First-principles data

WNbSe2Te2 (space group P3m1)
functional: DFT-LDA
remark: doubtful: it includes the strain energy of another functional's geometry
formation enthalpy: -0.5 eV per atom

AgHF₂ (space group R3̄m, No. 166)
functional: DFT (PBEsol)
remark: doubtful
mh* (harmonic average over directions): 5.091 m_0

ordered Ta₀.₅Nb₀.₅N (space group P3̄m1, No. 164)
functional: DFT (PBE)
unit cell dimension a: 2.975 Å
c-axis length: 11.21 Å
ρ_calc: 11.67 g/cc
average nearest-neighbor distance ⟨dNN⟩: 2.212 Å
min. Nb–1NN distance: 2.211 Å
longest Nb bond length in the first coordination shell: 2.224 Å

PdNi (space group Fd-3m)
functional: DFT (PBEsol)
ρ_calc: 10.78 g/cc
average nearest-neighbor distance ⟨dNN⟩: 2.620 Å
unit cell dimension a: 7.410 Å

Ga2PSb (space group R3m)
functional: DFT (PBE)
ρ_calc: 4.785 g/cc
average nearest-neighbor distance ⟨dNN⟩: 2.467 Å
unit cell dimension a: 4.149 Å
c-axis length: 20.40 Å
average Sb-site bond length (4 nearest neighbors): 2.625 Å

Ag₂SeBr₆ (space group Fm3̄m, No. 225)
functional: HSE06@PBE
computed bandgap energy: 2.0 eV

Ca6BiSiN2 (space group Fm-3m)
functional: DFT (PBEsol)
D(E) averaged from about 0.2 eV below to about 0.2 eV above EF: 0.508 states/eV per atom
G_VRH: 46.38 GPa
VRH Young's modulus: 110.9 GPa
elastic stiffness c11: 122.2 GPa
elastic stiffness c12: 29.93 GPa
elastic stiffness c44: 46.53 GPa

InGaPSb (space group Pmm2, No. 25), +2.4% biaxial strain in the (100) plane
functional: DFT (r2SCAN)
remark: doubtful: the gap is so narrow that the bands may be crossed or inverted
computed lowest direct bandgap: 0.346 eV

CoPdBr₄, free-standing 2D crystal
functional: optB86b-vdW
work function Φ: 5.5 eV

RbPbI₂Br (space group P4/mmm, No. 123)
functional: DFT (PBE)
atomic volume: 49 Å3/atom

Al₂NP (space group R3m, No. 160), -0.5% uniaxial strain along [1-100]
functional: DFT-LDA
total energy per atom referenced to zero strain: 0.123 meV per atom
σ (uniaxial, tension positive): -0.520 GPa

MoSeTe (space group P6̄m2, No. 187), +1.5% biaxial strain in the (0001) plane, other dimensions held
functional: DFT-LDA
average electron effective mass: 0.67 m_0

ReMoO₆ (space group P4/mbm, No. 127)
functional: DFT (r2SCAN)
D(E) averaged from about 0.4 eV below to about 0.4 eV above EF: 0.157 states/eV per atom

HfVCSi (space group R3m, No. 160)
functional: r²SCAN+D3(BJ)
D(E) averaged from about 0.2 eV below to about 0.2 eV above EF: 0.493 states/eV per atom
mean Fermi speed: 3.676 10⁵ m/s
spin polarization near EF: 8.63 %
max. atomic spin moment ms: 0.682 Bohr magnetons

ordered Mg₀.₇₅Zn₀.₂₅O (space group Pm3̄m, No. 221)
functional: LAK
remark: doubtful: it includes the strain energy of another functional's geometry
formation enthalpy: -2.7 eV per atom

PtNi (space group R-3m)
functional: WC
D(E) averaged from about 0.2 eV below to about 0.2 eV above EF: 1.428 states/eV per atom
mean Fermi speed: 3.443 10⁵ m/s
spin polarization near EF: -63.85 %
max. atomic spin moment ms: 0.799 Bohr magnetons
expt.: Ni0.5Pt0.5 (alloy, Fm-3m): ordered moment 0.28 μB (for Ni, magnetic diffuse neutron scattering)

PdSiC (space group F4̄3m, No. 216)
functional: DFT (PBEsol)
ρ_calc: 6.211 g/cc
average nearest-neighbor distance ⟨dNN⟩: 2.334 Å
unit cell dimension a: 5.391 Å
average Pd-site bond length (8 nearest neighbors): 2.334 Å

ordered Sc₀.₈₇₅In₀.₁₂₅N (space group P2/m, No. 10)
functional: hybrid DFT (HSE06)
computed lowest direct bandgap: 1.427 eV

VNi₃ (space group I4/mmm, No. 139), on the lattice of VPd3
functional: DFT-LDA
D(E) averaged from about 0.2 eV below to about 0.2 eV above EF: 0.977 states/eV per atom
mean Fermi speed: 2.063 10⁵ m/s
max. atomic spin moment ms: 0.000 Bohr magnetons

SmB₅P (space group P4mm, No. 99)
functional: SevenNet-0 (machine-learned potential)
atomic volume: 12 Å3/atom

TaMoS₂Te₂ (space group P6̄m2, No. 187), -1.6% uniaxial strain along [0001]
functional: rev-vdW-DF2
average transverse strain: 0.187 %

FeNiB (space group Ima2, No. 46)
functional: DFT-LDA
D(E) averaged from about 0.2 eV below to about 0.2 eV above EF: 0.781 states/eV per atom
spin polarization near EF: -40.72 %
max. atomic spin moment ms: 2.050 Bohr magnetons

Sr₂Ti₂Bi₂OF₂ (space group I4/mmm, No. 139)
functional: LAK
D(E) averaged from about 0.2 eV below to about 0.2 eV above EF: 0.417 states/eV per atom

AuNiSb2 (space group P-3m1)
functional: DFT (PBE)
atomic volume: 21 Å3/atom